{"formula": "BaVN3", "sg": "Cmcm", "case": "at 4 GPa", "xc": "r²SCAN", "a-axis length [angstrom]": 4.198, "b [angstrom]": 12.55, "c lattice constant [angstrom]": 5.700, "theoretical density [g cm⁻³]": 5.093, "average distance from each atom to its closest neighbor [angstrom]": 1.810, "d_min(Ba–first shell) [angstrom]": 2.802}
{"formula": "Rb2WOCl5", "sg": "I4mm", "xc": "r²SCAN", "a-axis length [angstrom]": 6.981, "c lattice constant [angstrom]": 9.995, "theoretical density [g cm⁻³]": 3.736, "average distance from each atom to its closest neighbor [angstrom]": 2.501, "d_min(O–first shell) [angstrom]": 1.705, "distance from O to its farthest first-shell neighbor [angstrom]": 1.705}
{"formula": "Ba2CuAgCd2S5", "sg": "Cm", "case": "+1.5% biaxial strain in the (001) plane", "xc": "HSE06", "a-axis length [angstrom]": 14.78, "b [angstrom]": 4.244, "c lattice constant [angstrom]": 9.517, "theoretical density [g cm⁻³]": 5.140, "average distance from each atom to its closest neighbor [angstrom]": 2.603, "d_min(Cu–first shell) [angstrom]": 2.316}
{"formula": "OsHBr6", "sg": "C2/m", "case": "pressurized to 2 GPa", "xc": "r2SCAN+D3(BJ)", "a-axis length [angstrom]": 6.276, "b [angstrom]": 10.72, "c lattice constant [angstrom]": 6.216, "theoretical density [g cm⁻³]": 5.749, "average distance from each atom to its closest neighbor [angstrom]": 2.151, "d_min(Os–first shell) [angstrom]": 2.427}
{"formula": "Ta2CSeTe", "sg": "Cm", "xc": "r2SCAN+D3(BJ)", "a-axis length [angstrom]": 5.823, "b [angstrom]": 3.361, "c lattice constant [angstrom]": 9.325, "theoretical density [g cm⁻³]": 10.56, "average distance from each atom to its closest neighbor [angstrom]": 2.426, "mean separation ⟨d⟩ between tellurium and its 3 closest neighbors [angstrom]": 2.823}
{"formula": "AgPb2Br5", "sg": "C2/c", "case": "at 0.5 GPa", "xc": "r²SCAN", "a-axis length [angstrom]": 16.62, "b [angstrom]": 7.108, "c lattice constant [angstrom]": 7.989, "theoretical density [g cm⁻³]": 6.522, "average distance from each atom to its closest neighbor [angstrom]": 2.894, "d_min(Pb–first shell) [angstrom]": 2.952, "measured": "AgPb2Br5 (C2/c): a = 16.697, b = 7.053, c = 7.982 Å (crystal structure determination, on the paper's own axes)"}
{"formula": "GePtO4", "sg": "I41md", "xc": "HSE06", "a-axis length [angstrom]": 6.321, "c lattice constant [angstrom]": 6.010, "theoretical density [g cm⁻³]": 9.175, "average distance from each atom to its closest neighbor [angstrom]": 1.890}
{"formula": "Cd3Zn2S4Se", "sg": "R3m", "xc": "HSE06", "a-axis length [angstrom]": 4.053, "c lattice constant [angstrom]": 50.30, "theoretical density [g cm⁻³]": 4.702, "average distance from each atom to its closest neighbor [angstrom]": 2.450}
{"formula": "MgScCu2", "sg": "Fm-3m", "xc": "r²SCAN", "a-axis length [angstrom]": 6.347, "theoretical density [g cm⁻³]": 5.100, "average distance from each atom to its closest neighbor [angstrom]": 2.748}
{"formula": "Hf2PSe2", "sg": "R-3m", "xc": "r2SCAN+D3(BJ)", "a-axis length [angstrom]": 3.695, "c lattice constant [angstrom]": 27.66, "theoretical density [g cm⁻³]": 8.317, "average distance from each atom to its closest neighbor [angstrom]": 2.629}
{"formula": "Mg4ZnO5", "sg": "R-3m", "case": "ε_biax = -1.6% in the (0001) plane", "xc": "r²SCAN", "a-axis length [angstrom]": 2.932, "c lattice constant [angstrom]": 36.71, "theoretical density [g cm⁻³]": 4.423, "average distance from each atom to its closest neighbor [angstrom]": 2.082, "d_min(Mg–first shell) [angstrom]": 2.070, "distance from Mg to its farthest first-shell neighbor [angstrom]": 2.085}
{"formula": "Ba4CaTe5", "sg": "I4/mmm", "case": "ε_biax = +1.6% in the (110) plane", "xc": "HSE06", "a-axis length [angstrom]": 4.943, "c lattice constant [angstrom]": 35.07, "theoretical density [g cm⁻³]": 4.758, "average distance from each atom to its closest neighbor [angstrom]": 3.396, "d_min(Te–first shell) [angstrom]": 3.306, "distance from Te to its farthest first-shell neighbor [angstrom]": 3.647}